Formula  Symmetry  Case  Theory  Remark  Highest-frequency Γ mode without LO–TO splitting [cm-1]  measured
Cr3Si  Pm-3n  -3.6% biaxial strain in the (110) plane  HSE  without LO-TO splitting  503  -
γ-nitrogen (N)  -  -  HSE06+D3  without LO-TO splitting  2554  N2 (Pa-3): highest zone-centre phonon = 2328 cm⁻¹ (Raman)
B2Ir2NSr  I4/mmm, no. 139  at p = 5 GPa  GGA-PBEsol  without LO-TO splitting  1218  -
CdO6RuSr2  C2/m, no. 12  -  MACE-MPA-0 (machine-learned potential)  without LO-TO splitting  681  -
Cs2Pb2Se4Sr  C2/m, no. 12  -  SevenNet-l3i5 (machine-learned potential)  without LO-TO splitting  173  -
CoN  F-43m  -4.5% uniaxial strain along [110]  optB88-vdW  without LO-TO splitting  631  -
ZrS2  R-3m  +0.5% biaxial strain in the (0001) plane  PET-OMAD-S+D3(BJ) (machine-learned potential)  without LO-TO splitting  351  unstrained ZrS2 (P-3m1): highest zone-centre phonon = 335 cm⁻¹ (Raman at room temperature)
GeSiTi2Zr2  P4mm, no. 99  under biaxial strain of -1% in the (001) plane  PET-OMat-S (machine-learned potential)  without LO-TO splitting  327  -
CdCsF6Y  P312, no. 149  -  r²SCAN  without LO-TO splitting  450  -
ZrOsSi  P-62m  -  SevenNet-l3i5 (machine-learned potential)  without LO-TO splitting  347  -
Au3KNa2P2  R-3m, no. 166  shear strain of +1.5% between the [1-100] and [0001] directions  HSE  without LO-TO splitting  360  -
Al4As2PSb  I-4  on the lattice of Ga4As2PSb  HSE  without LO-TO splitting  400  -
AlAs2Ga3P2  Fmm2, no. 42  shear strain of +3.6% between the [010] and [001] directions  GGA-PBEsol  without LO-TO splitting  416  -
In3PtSn8  Pm-3m  -  SevenNet-l3i5 (machine-learned potential)  without LO-TO splitting  148  -
In2GaAlP4  P3m1  at 2 GPa  PBEsol+SOC  without LO-TO splitting  445  -
Sb2Sc3  R-3m, no. 166  same cell size and shape as Sc3Bi2  GGA-PBEsol  without LO-TO splitting  269  -